Mo2 Ta1 in Cmcm was studied in PBEsol, where its θD from elastic constants equals 394.4 K.
Within PBEsol, K1 Li1 O4 Zn3 in Cm is found to have a lowest optical phonon frequency at Γ (imaginary shown as negative) of 98.37 cm^-1, an average electronic part of the relative permittivity of 4.097 and a zero-frequency electronic refractive index (directional average) of 2.024.
Within PET-OMAD-S (machine-learned potential), ZrTaSi in I4/mmm is found to have an atomic volume of 18 Å³ per atom.
Cu1 Mg1 Pd2 in P4/mmm was studied in PET-OMat-S (machine-learned potential), where its incompressibility equals 119 GPa.
Within optB88-vdW, Ir2 Ni1 in P-3m1 is found to have a mean density of states in a window of roughly ±0.2 eV centred on EF of 1.335 states/eV per atom, a ⟨vF⟩ of 3.870 10⁵ m/s, a degree of spin polarisation around EF of -5.30 % and a largest atomic spin magnetic moment of 0.094 μB.
Within HSE06, Pb5 Pt6 Sn1 in R32 (under biaxial strain of -2.25% in the (0001) plane) is found to have a calculated VBM–CBM gap of 0.0 eV.
Within r²SCAN, tetragonal PbTiO3 in P4mm (uniaxial strain ∥ [100]: -3.6%) is found to have an atomic volume of 13 Å³ per atom. Measurements on unstrained PbTiO3 (P4mm) find a volume of 12.67 Å³/atom (158 K, diffraction).
hexagonal CdSe (uniaxial strain ∥ [11-20]: +0.75%) was studied in r²SCAN, where its cell length a equals 4.336 Å, its cell parameter along the c axis equals 7.065 Å, its D_calc equals 5.494 g/cm³, its mean NN distance equals 2.656 Å, its shortest Se–neighbor distance in the first coordination shell equals 2.656 Å and its maximum distance from Se to its first-shell neighbors equals 2.662 Å. Measurements on unstrained CdSe (cadmoselite, wurtzite type, P63mc) find a density of 5.66 g/cm³ (X-ray density). Measurements on unstrained CdSe (hexagonal, P63mc) find a = 4.3, c = 7.011 Å (297 K).
Within EAM (force field), Mg2ZrCu in P4/mmm (remark: without LO-TO splitting) is found to have an ω_max(Γ) of 311 cm^-1.
Within PBEsol, wurtzite CdS (uniaxial strain ∥ [0001]: -1%) (remark: doubtful) is found to have an average electronic part of the relative permittivity of 6.249 and a zero-frequency electronic refractive index (directional average) of 2.500. Measurements on unstrained CdS (greenockite, P63mc) find a refractive index of 2.5. Measurements on unstrained CdS (wurtzite, P63mc) find an electronic permittivity of 5.4.
Within BEEF-vdW, Mo2RuCu in Fm-3m (remark: doubtful: the cell is unstable against strain in DFT) is found to have an elastic stiffness c11 of 162.3 GPa, an elastic stiffness c12 of 253.7 GPa and an elastic stiffness c44 of 82.98 GPa.
Within r²SCAN, Cu5 Rh1 in P4/mmm (cell parameters taken from AuCu5) is found to have a ρλ along the c-axis of 13.60 10⁻¹⁶ Ω m².
Be1 Cd2 Mg1 Te4 in P-42m was studied in PBEsol, where its incompressibility equals 44 GPa.
PbHg2MgTeS3 in P1 was studied in PET-MAD-S 1.6 (machine-learned potential), where its incompressibility equals 32 GPa.
Hf1 Pt1 Se6 Zr1 in P3m1 (under biaxial strain of -0.5% in the (0001) plane) was studied in HSE06, where its calculated VBM–CBM gap equals 0.6 eV.
Within vdW-DF2, NbTaMo4 in Cmmm (+1.5% shear strain between [100] and [001]) is found to have a mean density of states in a window of roughly ±0.2 eV centred on EF of 0.486 states/eV per atom, a total energy per atom referenced to zero strain of 1.505 meV per atom and a shear component of the stress tensor of 1.827 GPa.